formula  symmetry  observed  method  V/N [A^3/atom]
La$_{2}$FeSb$_{4}$  P$\bar{4}$m2  -  DFT (r2SCAN)  28.6
LuAgSn  P-62m  -  DFT-PBE  23.0
FeO(OH)·2H$_{2}$O  P2$_{1}$  -  r2SCAN+rVV10  8.3
TaNi$_{3}$B$_{4}$  P6$_{3}$/m  -  DFT-PBE  9.1
CaCl2  Fm-3m  CaCl2 (Pnnm): volume 28.09 Å³/atom (diffraction)  vdW-DF-cx  24.5
trichloroisocyanuric acid  R32  -  r2SCAN+D4  16.9
BaFeGe$_{2}$O$_{6}$  I4/mmm  -  DFT (r2SCAN)  15.4
BiPd$_{2}$O$_{4}$  I4$_{1}$/a  -  DFT-PBE  12.9
trigonal cesium antimony bromide  -  volume 37.80 Å³/atom (diffraction)  DFT-PBE  40.9
NiCrVO$_{5}$  C2/c  -  r2SCAN+rVV10  11.5
CuCrF$_{6}$  P312  -  r2SCAN+U  10.5
Sr$_{3}$Fe$_{2}$O$_{5}$  Immm  -  DFT (r2SCAN)  14.4
CuInF$_{6}$  P$\bar{3}$1c  -  DFT (r2SCAN)  12.2
RbBa$_{2}$F$_{5}$  C2/c  -  DFT (r2SCAN)  22.8
RbAuSb  Cmcm  -  DFT (r2SCAN)  35.9
MnVF6  P21/c  -  DFT (r2SCAN)  12.8
YCo$_{2}$Ge$_{2}$  I4/mmm  -  DFT (r2SCAN)  15.8
BaPtGe2As  I4mm  -  DFT (r2SCAN)  21.9
Y$_{2}$(OH)$_{2}$F$_{4}$·3H$_{2}$O  C2/m  -  r2SCAN+rVV10  9.1
thallium tetrafluoroaluminate  Cmcm  TlAlF4 (P4/mmm): volume 14.36 Å³/atom (diffraction)  DFT (r2SCAN)  14.8
Hg$_{7}$O$_{6}$Cl$_{2}$  P$\bar{1}$  -  r2SCAN+D4  18.8
CaY4Ni2Bi  I4/mcm  -  DFT (r2SCAN)  25.2
Na$_{2}$Hg$_{3}$S$_{4}$  Ibam  -  r2SCAN+rVV10  23.8
BNI  Cmc21  -  rev-vdW-DF2  20.0
K3Cu3As2  R-3m  -  DFT (r2SCAN)  24.4
MgTiOsPt  F-43m  -  DFT-PBE  15.2
ferric chloride  Cm  FeCl3 (R-3): volume 23.12 Å³/atom (diffraction)  r2SCAN+rVV10  23.6
PrMg$_{3}$Te$_{4}$  P3m1  -  DFT (r2SCAN)  33.7
Sr4As2O  I4/mmm  -  r2SCAN+rVV10  27.1
Co$_{2}$PtO$_{5}$  C2/c  -  r2SCAN+U  10.5
Sr$_{2}$NiTaO$_{6}$  R$\bar{3}$  -  DFT (r2SCAN)  12.0
anti-ReO3-type sodium nitride  -  volume 26.37 Å³/atom (293 K, diffraction)  DFT (r2SCAN)  26.1